{"compound": "Hg₂TeS", "space_group": "R3̄m", "method": "LDA", "E_form [eV atom⁻¹]": -0.22}
{"compound": "L12 LaPd3", "space_group": "Pm-3m", "method": "rev-vdW-DF2", "remark": "doubtful", "density of states within about 0.2 eV of the Fermi energy [states/eV per atom]": 0.250, "⟨v_F⟩ [10⁵ m/s]": 7.301}
{"compound": "MgZnSiGeO₆", "space_group": "R3", "method": "HSE06@PBE", "theoretical E_g (direct) [eV]": 5.263}
{"compound": "ThB₁₂", "space_group": "Fm3̄m", "method": "AM05", "E_form [eV atom⁻¹]": -0.27}
{"compound": "CdHgSeTe", "space_group": "R3m", "system": "at a pressure of 2 GPa", "method": "GGA-PBE", "average volume per atom [A^3/atom]": 31.7}
{"compound": "PbO", "system": "sheet, +2% uniaxial strain along a shortest lattice vector, other dimensions held", "method": "PBE+D3(BJ)", "ionization energy [eV]": 4.80}
{"compound": "TiRuAl₂", "space_group": "Fm3̄m", "system": "at a pressure of 4.5 GPa", "method": "GGA-PBEsol", "lattice parameter along the a axis [Å]": 6.071, "mass per unit volume [g/cc]": 6.023, "⟨d_NN⟩ [Å]": 2.629, "average of the 8 shortest interatomic distances from the Ru site [Å]": 2.629}
{"compound": "Mn", "space_group": "Im-3m", "lab value": "Mn (I-43m): volume 12.21 Å³/atom (298 K, diffraction)", "method": "PET-OMat-S (machine-learned potential)", "average volume per atom [A^3/atom]": 11.3}